DFT results

Task: estimate the PBE+U result for ZnFe<sub>2</sub>Rb<sub>3</sub>F<sub>9</sub> in P6<sub>3</sub>/mmc, #194.
Answer: largest atomic spin magnetic moment 3.780 Bohr magnetons

Task: estimate the PET-OMAD-S (machine-learned potential) result for RuTiTe in F-43m, #216 ((111) plane strained biaxially by +4.5%).
Answer: strain energy E<sub>s</sub> 39.58 meV per atom and mean in-plane normal stress in the tension-positive convention 7.972 GPa

Q: What does PBE give for ScBiGa2O6 in R3 (remark: without LO-TO splitting)?
A: The highest phonon wavenumber at q = 0 (without LO–TO splitting) is 616 1/cm.

Q: What does PBEsol give for a sheet of GeSb2Te4?
A: The in-plane ⟨Y<sub>2D</sub>⟩ is 88.81 N/m.

Q: What does PBEsol give for Mg<sub>3</sub>CdS<sub>2</sub>Se<sub>2</sub> in Cmm2, #35 ((001) biaxial strain, ε<sub>∥</sub> = +1.5%, ε<sub>⊥</sub> = 0)?
A: The mean nearest-neighbour distance is 2.520 angstrom, the minimum first-shell distance around Se is 2.581 angstrom and the maximum distance from Se to its first-shell neighbors is 2.638 angstrom.

Task: estimate the PBE result for a two-dimensional crystal of Bi<sub>3</sub>SbS<sub>3</sub>Te<sub>3</sub> (in-plane ε<sub>xx</sub> = ε<sub>yy</sub> = -1%).
Answer: m<sub>h</sub>* (harmonic average over directions) 0.333 m₀, strain energy E<sub>s</sub> 1.658 meV per atom and average in-plane stress σ<sub>2D</sub> (+ tensile, − compressive) -0.854 N/m

Q: What does LDA give for ordered GaSb<sub>0.5</sub>As<sub>0.5</sub> in P-4m2, #115 ((100) plane strained biaxially by -1.5%)?
A: The strain energy E<sub>s</sub> is 5.094 meV per atom and the mean in-plane normal stress in the tension-positive convention is -2.126 GPa.

Task: estimate the PET-OMAD-S (machine-learned potential) result for Zn<sub>3</sub>Cd<sub>3</sub>C<sub>2</sub>Te<sub>2</sub> in Cmm2, #35 ((001) plane strained biaxially by +1.2%).
Answer: average volume per atom 19.8 A^3/atom

Q: What does PBEsol give for ordered Ta<sub>0.5</sub>Nb<sub>0.5</sub>Al<sub>3</sub> in C2/m, #12 (pressurized to 2 GPa)?
A: The maximum distance from Al to its first-shell neighbors is 2.855 angstrom and the volume strain ε<sub>V</sub> is -1.417 %.

Q: What does PBEsol give for Cu3In5Sn3Sb in Amm2 (+1.6% uniaxial strain along [010])?
A: The maximum distance from In to its first-shell neighbors is 3.491 angstrom and the mean lateral strain ε<sub>lat</sub> is -0.647 %.

Task: estimate the PBE+D3(BJ) result for SnO2 in P3121 (remark: doubtful: it includes the strain energy of another functional's geometry).
Answer: formation enthalpy -1.38 eV/atom
When SnO2 (tetragonal, P42/mnm) is measured, the formation enthalpy is -581 kJ/mol (293 K).

Q: What does r²SCAN give for MoPI in P-6m2, #187?
A: The D(E) averaged from about 0.2 eV below to about 0.2 eV above E<sub>F</sub> is 0.919 states/eV per atom.

Task: estimate the PBE0 result for CdHg5S6 in Pm (-2.25% biaxial strain in the (001) plane).
Answer: calculated band gap 1.21 eV

Task: estimate the PBE+D3(BJ) result for SiC in P3m1 (-3% biaxial strain in the (10-10) plane).
Answer: m<sub>h</sub>* (harmonic average over directions) 0.574 m₀
Experimentally, unstrained SiC (6H, P63mc) has a hole mass of 1 m_e (single overall value).

Q: What does rVV10 give for iron palladium in P-6m2, #187?
A: The average volume per atom is 14.2 A^3/atom.

Q: What does PET-OMat-S (machine-learned potential) give for SnSi4C5 in P3m1 (remark: without LO-TO splitting)?
A: The highest phonon wavenumber at q = 0 (without LO–TO splitting) is 911 1/cm.

Task: estimate the PET-OMat-S (machine-learned potential) result for Sn<sub>4</sub>Pb<sub>2</sub>S<sub>3</sub>Se<sub>3</sub> in Pm, #6 (under uniaxial strain of -1% in the [001] direction).
Answer: average volume per atom 27.2 A^3/atom

Q: What does r²SCAN give for RhAl in Pm-3m (on the lattice of NiAl)?
A: The D(E) averaged from about 0.2 eV below to about 0.2 eV above E<sub>F</sub> is 0.185 states/eV per atom and the ⟨v<sub>F</sub>⟩ is 7.154 10⁵ m/s.

Task: estimate the LDA result for SnTiCa<sub>2</sub>O<sub>6</sub> in I4/m, #87.
Answer: calculated minimum vertical band gap 3.134 eV

Task: estimate the PET-OMat-S (machine-learned potential) result for nickeline (nickel monoarsenide).
Answer: average volume per atom 14.4 A^3/atom
Experiment gives it a volume of 14.07 Å³/atom (diffraction).

Q: What does PBEsol give for cubic germanium(II) selenide?
A: The D<sub>calc</sub> is 5.877 g/cm^3, the mean nearest-neighbour distance is 2.777 angstrom, the lattice parameter along the a axis is 5.554 angstrom and the shortest interatomic distance involving Ge is 2.777 angstrom.
When it is measured, a = 5.73 Å (high-temperature cubic B1). When GeSe (orthorhombic, Pnma) is measured, the density is 5.52 g/cm³.

Task: estimate the PBEsol result for ErCoAuB2 in I-4m2.
Answer: formation enthalpy -0.27 eV/atom

Task: estimate the MACE-MPA-0 (machine-learned potential) result for Hg<sub>2</sub>CdTe<sub>3</sub> in Imm2, #44 ((001) plane strained biaxially by +1.2%).
Answer: strain energy E<sub>s</sub> 1.196 meV per atom and mean in-plane normal stress in the tension-positive convention 0.434 GPa

Q: What does SevenNet-0 (machine-learned potential) give for Sr2Mn2ZnSb3 in I4mm?
A: The lowest zone-centre optic mode frequency (negative when imaginary) is -33.03 1/cm.